Calculated properties

InGa5Al2P6Sb2 in Pm, monoclinic was studied in AM05, where its volume equals 23.3 Å³ per atom. Within SevenNet-0 (machine-learned potential), lithium niobium oxide (LiNbO3) in C2/m, monoclinic is found to have a volume of 12.6 Å³ per atom. Experimentally, LiNbO3 (R3c) has a volume of 10.63 Å³/atom (293 K, diffraction). Within MACE-MPA-0 (machine-learned potential), chalcopyrite CuAlS2 in I-42d is found to have a volume of 18.8 Å³ per atom. Measurements on it find a volume of 18.57 Å³/atom (diffraction). ThSc3 intermetallic in Pm-3m, cubic was studied in GGA-PBEsol, where its volume equals 25.3 Å³ per atom. magnesium cadmium zinc sulfide (Mg3Cd2Zn3S8) in Cmm2, orthorhombic was studied in GGA-PBEsol, where its volume equals 21.8 Å³ per atom. Within LDA, TiAl4 intermetallic in C2/m, monoclinic is found to have a volume of 15.3 Å³ per atom. praseodymium ruthenium carbide (PrRu3C2) in P6/mmm, hexagonal was studied in CHGNet 0.3.0 (machine-learned potential), where its volume equals 13.1 Å³ per atom. Within r2SCAN+D3(BJ), C14 HfAl2 is found to have a volume of 16.8 Å³ per atom.